Calculated properties

tetragonal ZrO<sub>2</sub>, uniaxially strained by -0.8% along [100] by PET-OMAD-S (machine-learned potential) => V/N 11.1 Å3/atom [measured: unstrained ZrO2 (P42/nmc): volume = 11.13 Å³/atom (diffraction)]
paraelectric LiNbO<sub>3</sub>, at p = 20 GPa by PET-MAD-S 1.6+D3(BJ) (machine-learned potential) => V/N 9.5 Å3/atom [measured: LiNbO3 (R-3c) at ambient pressure: volume = 10.29 Å³/atom (diffraction)]